Simulation summary

With HSE06 hybrid DFT, we obtain for Mg3ZnSe4 (P-43m) (temperature: 300) a component of the lattice thermal conductivity tensor along c at room temperature (DFT-HSE06, BTE) of 15.97 W/m-K.

Calculations on Hf4GeN3 (P63/mmc) with r2SCAN meta-GGA yield a net magnetization of 0.00 Bohr magnetons per atom.

Calculations on MnCo3Si4 (R3) with r2SCAN meta-GGA yield an incompressibility of 229 GPa.

Calculations on CdAlBiTe (Pmn21) (temperature: 300) with Boltzmann equation in r2SCAN+rVV10 yield a mean phonon thermal conductivity κph at room temperature calculated using r2SCAN with van der Waals corrections of 4.32 W/m-K, a r2SCAN BTE phonon thermal conductivity κph in the direction of poorest heat conduction at room temperature of 3.49 W/m-K, a lattice thermal conductivity anisotropy ratio κ_max/κ_min at room temperature (BTE, r2SCAN) of 1.56, a mean relative phonon linewidth at room temperature (BTE, r2SCAN) of 1.20 % and a proportion of κL due to wave-like phonon tunnelling at room temperature (Boltzmann equation, r2SCAN) of 0.95 %.

Calculations on SnN2 (Pa-3) with HSE06 hybrid DFT yield a smallest HSE06 direct gap between the first and second conduction bands near the band edge (up to 5 eV) of 1.67 eV and an averaged effective mass of the heavier carrier type with the HSE06 hybrid functional of 0.686 m_0.

Calculations on SrAlGeF (P4/nmm) with r2SCAN meta-GGA yield a net magnetization of 0.00 Bohr magnetons per atom.

Calculations on Fe2WO6 (Pbcn) with r2SCAN+U yield an average volume per atom of 10.8 Å³/atom. Measurements on Fe2WO6 (Pbcn) find a volume of 10.59 Å³/atom (diffraction).

Calculations on Sr3Ga2O6 (I4/mmm) with r2SCAN meta-GGA (remark: without LO-TO splitting) yield a top zone-centre optical mode of 648 cm-1.

With r2SCAN meta-GGA, we obtain for KGaSb4 (Pnma) a mass density of 4.93 g cm⁻³, an energy relative to competing phases of -35 meV/atom and an E_coh per atom of 2.64 eV per atom.

With r2SCAN meta-GGA, we obtain for Hf3SnN (Cmcm) a mass density of 12.63 g cm⁻³, an energy relative to competing phases of 15 meV/atom, an E_coh per atom of 6.44 eV per atom and a density of states at the Fermi level of 0.47 per eV per atom.

Calculations on MgSnAs2 (P-4m2) with HSE06 hybrid DFT yield a calculated direct gap Eg^dir of 0.69 eV and a calculated E_gap with SO coupling of 0.58 eV.

With a photodiode's simulation (drift-diffusion from r2SCAN and HSE06, with an input set by hand), we obtain for α-hafnium oxide phosphate (C2/m) (wavelength: 248, thickness: 2000, diameter: 80, bias: 5, gap: HSE06, bands: semilocal, hole mobility: 1) (remark: with an input set by hand) a QE at 248 nm of 0.00 % and a η × f_3dB of 0.00 GHz.

Calculations on LaYO3 (lanthanum yttrium oxide) (P3m1) with r2SCAN meta-GGA yield an incompressibility of 132 GPa.

Calculations on the (101) surface of Sn2Te3 (Pnma) with r2SCAN+rVV10 (remark: perhaps lowered by a distortion) yield a specific surface energy of 0.31 J m⁻².

Calculations on K4MnBr6 (R-3c) with r2SCAN meta-GGA yield a mass density of 3.19 g cm⁻³, an energy relative to competing phases of -2 meV/atom and an E_coh per atom of 3.12 eV per atom. Experiment gives it a density of 3.18 g/cm³ (K4CdCl6 type, powder, 298 K, pycnometry and X-ray).

Calculations on Ba7W4O19 (C2/m) with r2SCANh, of the electrons alone, at long wavelengths yield a Δn of 0.092 and a refractive index of 2.037.

With phonons alone in r2SCAN, at 300 K, we obtain for Ti5O (C2/c) a r2SCAN electron mean free path at room temperature, including any spin-orbit correction of 2.4 nm and a phonon-limited electrical resistivity at room temperature of 115.25 uOhm cm.

With G0W0 from r2SCAN, we obtain for Rh3Sb (Pmmn) (start: r²SCAN) a hot-electron lifetime at 2 eV (G0W0) of 4.4 fs, a G0W0 electron inelastic scattering length at 2 eV of 3.1 nm, a G0W0 quasiparticle lifetime of holes 2 eV below the Fermi level of 2.5 fs, a G0W0 hole inelastic mean free path at 2 eV of 0.5 nm and a G0W0 electron inelastic scattering length at 5 eV of 1.5 nm.

Calculations on the (121) face of Li3CuS2 (Ibam) with r2SCAN+rVV10 yield an ionization energy of 4.29 eV.

With HSE06 hybrid DFT, we obtain for HfSnO4 (Cmmm) a Raman scattering efficiency of the strongest peak above 50 cm⁻¹ (HSE06) of 67.0 10⁻⁹ per cm and steradian, a total Raman dS/dΩ (HSE06, non-LO modes with ω > 50 cm⁻¹) of 182.2 10⁻⁹ per cm and steradian, an area of the most intense Raman band as a percentage of the total spectral area (HSE06) of 37 % and a frequency of the highest optical mode at Γ calculated with the HSE06 hybrid functional, neglecting LO–TO splitting of 785 cm-1.

Calculations on the (0001) face of LaMg2P2 (P-3m1) with DFT (PBEsol) yield a specific surface energy of 0.78 J m⁻².

With derived from AMSET without the carriers' screening of phonons (r2SCAN's bands fitted to HSE06's, with spin-orbit coupling), and from the phonons' Boltzmann equation (r2SCAN+rVV10), we obtain for ZrOTe (P4/nmm) a maximum p-type thermoelectric figure of merit at 900 K (κL scaled from 300 K) of 0.53.

Calculations on Ag2Al2Te3S (C2) with r2SCAN+rVV10 yield an average volume per atom of 27.6 Å³/atom.

Calculations on Ta2V3Ge (P63/mmc) with r2SCAN meta-GGA yield an average volume per atom of 14.9 Å³/atom.

With r2SCAN meta-GGA, we obtain for CdAl4As4S (P1) a net magnetization of 0.00 Bohr magnetons per atom.

With r2SCAN meta-GGA, we obtain for Ca5Hg3 (I4/mcm) a calculated energy band gap of 0.00 eV.

With r2SCAN meta-GGA, we obtain for defect chalcopyrite ZnGa2Te4 (I-4) an average volume per atom of 30.8 Å³/atom.

With r2SCAN meta-GGA, we obtain for the (21-34) face of Ho3CrO6 (R-3) a specific surface energy of 1.46 J m⁻².

Calculations on Sc3Zr2N4 (C2/m) with DFT (PBEsol) yield a ρel-ph (T = 300 K, lowest-resistivity direction) of 31.39 uOhm cm, an electrical resistivity anisotropy ratio (max/min) of 1.39, an electron-phonon resistivity at 77 K in the Ziman approximation of 2.21 uOhm cm, a temperature coefficient of the phonon-limited resistivity at room temperature of 0.467 % per K, a Drude relaxation time at room temperature of 14.4 fs and a plasma frequency (PBEsol) of 3.11 eV.

Calculations on Co3Pd4 (C2/m) with DFT (PBEsol) yield an E_f of 0.07 eV per atom.

With r2SCAN meta-GGA, we obtain for CrGeO4 (I4_1md) a modulus of rigidity (G) of 138 GPa and an elastic modulus (E) of 352 GPa.

Calculations on BiSb3O9 (P21/m) with r2SCAN+rVV10 yield a modulus of rigidity (G) of 85 GPa and an elastic modulus (E) of 214 GPa.